{"compound": "ordered Mg0.25Zn0.75O", "space_group": "Pmc21", "system": "shear strain of +4.5% between the [010] and [001] directions", "method": "HSE06", "calculated energy band gap [eV]": 3.0, "measured": "Mg0.25Zn0.75O (alloy, P63mc): band gap = 3.83 eV (film, optical absorption)"}